First-principles data

When MnW2O6 [P1, no. 1] is calculated with PBE+U, the net magnetic moment is 0.78 μB/atom.

When GaFeCsF6 [Imma, no. 74] is calculated with DFT-r2SCAN, the net magnetic moment is 0.00 μB/atom.

When Mn4HfCaSi4 [C2/m, no. 12] is calculated with DFT-PBE, the net magnetic moment is 0.68 μB/atom.

We ran DFT (LDA) on CuCdO2 [P3m1, no. 156] and found that its net magnetic moment is 0.00 μB/atom.

When Ni2RbCsF8 [P4/nmm, no. 129] is calculated with PBE+U, the net magnetic moment is 0.00 μB/atom.

We ran DFT-PBE on HgNdMgLi [F-43m, no. 216] (remark: not the ground state) and found that its net magnetic moment is 0.98 μB/atom.

When VTiI6 [P-31m, no. 162] (-0.5% [0001] uniaxial strain) is calculated with LDA (VWN), the net magnetic moment is 0.30 μB/atom.

When VCrTe4 [P2/m, no. 10] is calculated with LDA (VWN), the net magnetic moment is 0.58 μB/atom.

When Y166 [P6/mmm, no. 191] (+1.2% [0001] uniaxial strain) is calculated with DFT-PBE, the net magnetic moment is 1.01 μB/atom.

When PrBi2O4I [P4/mmm] (-1% uniaxial strain along [100]) is calculated with DFT-PBEsol, the net magnetic moment is 0.23 μB/atom.

When Ni2CuO3 [C2/m, no. 12] (-1.6% [001] uniaxial strain) is calculated with DFT-PBEsol, the net magnetic moment is 0.06 μB/atom.

Experimentally, unstrained Co0.5Mn0.5B (alloy, Pnma) has a saturation moment per atom of 0.4245 μB (VSM). When CoMnB2 [Pmn21, no. 31] (+1.6% [100] uniaxial strain) is calculated with DFT-PBE, the net magnetic moment is 0.48 μB/atom.